First-principles data

Experimentally, ScAg (Pm-3m) has a volume of 19.86 Å³/atom (diffraction). We ran PET-OMAD-S (machine-learned potential) on B2 ScAg (Pm-3m) and found that its volume is 19 Å³/atom. We ran GGA-PBE on GaAl2F9 (P4/mmm) and found that its calculated band gap is 5.1 eV. We ran MACE-MPA-0 (machine-learned potential) on W3GeSi5 (Fmm2) (-3% uniaxial strain along [001]) and found that its energy relative to the unstrained cell is 22.24 meV/atom and its uniaxial stress, positive in tension is -17.37 GPa. Experimentally, HfO2 (P21/c) has a volume of 11.53 Å³/atom (diffraction). When HfO2 (Pca2_1) is calculated with PET-OMAD-S (machine-learned potential), the volume is 11 Å³/atom. When Li2TaPO6 (R3) is calculated with HSE06+D3(BJ), the calculated smallest direct gap is 5.497 eV. We ran r2SCAN+rVV10 on ThB12 (Fm-3m) (+2.4% biaxial strain in the (111) plane) and found that its density of states within about 0.4 eV of the Fermi level is 0.128 states/eV per atom. When K2TaBiO6 (Fm-3m) is calculated with MACE-MPA-0 (machine-learned potential), the shear modulus (Hill average) is 86.10 GPa, the Young's modulus (Hill average) is 208.7 GPa, the elastic constant C11 is 269.0 GPa, the elastic constant C12 is 46.57 GPa, the elastic constant C44 is 72.49 GPa and the Poisson's ratio (Hill average) is 0.212. We ran rVV10 on Zn3BN3 (P4/mmm) and found that its density of states within about 0.2 eV of the Fermi level is 0.065 states/eV per atom. Measurements on LaCuO3 (P4/mmm) find a volume of 11.59 Å³/atom (diffraction). When cubic LaCuO3 (started as P4/mmm) is calculated with DFT-LDA, the volume is 11 Å³/atom. We ran GGA-PBEsol on HfTaCrN3 (Imm2) (on the lattice of HfTaNbN3) and found that its density of states within about 0.2 eV of the Fermi level is 0.407 states/eV per atom, its spin polarisation near the Fermi level is -4.33 % and its largest spin moment on one atom is 1.967 μB. When Mo3WS8 (Imm2) (+1.5% uniaxial strain along [100], other dimensions held) is calculated with DFT-LDA, the hole mass (harmonic mean over directions) is 0.642 m_e, the energy relative to the unstrained cell is 2.909 meV/atom and the uniaxial stress, positive in tension is 3.565 GPa. When ErAs (Fm-3m) is calculated with GGA-PBE, the density of states within about 0.2 eV of the Fermi level is 3.583 states/eV per atom, the mean Fermi velocity is 0.733 10⁵ m/s, the spin polarisation near the Fermi level is -90.29 % and the largest spin moment on one atom is 2.633 μB.